Computed values

| Formula | Symmetry | Case | Functional | Result | observed |
|---|---|---|---|---|---|
| alpha-Li$_{2}$O | - | biaxial ε$_{∥}$ = +3.6%, (001) plane | GGA-PBE | volume 9 Å³ per atom | unstrained Li2O (Fm-3m): volume = 8.19 Å³/atom (diffraction) |
| 4H-ZnS | P6$_{3}$mc | biaxial ε$_{∥}$ = +2.4%, (0001) plane | GGA-PBE | strain normal to the (0001) plane -1.373 % | - |
| Pb$_{6}$SSe$_{5}$ | C2/m | 4 GPa | GGA-PBE | lattice constant a 7.396 Å; lattice constant b 12.81 Å; lattice constant c 7.395 Å; density 8.395 g/cm³; mean distance to the nearest neighbour 2.987 Å; shortest distance from S to its first shell of neighbours 2.964 Å | - |
| hexagonal ZnTiO$_{3}$ | - | +1.6% uniaxial strain parallel to [11$\bar{2}$0] | GGA-PBE | computed smallest direct gap 3.052 eV | unstrained ZnTiO3 (R-3): band gap = 3.06 eV |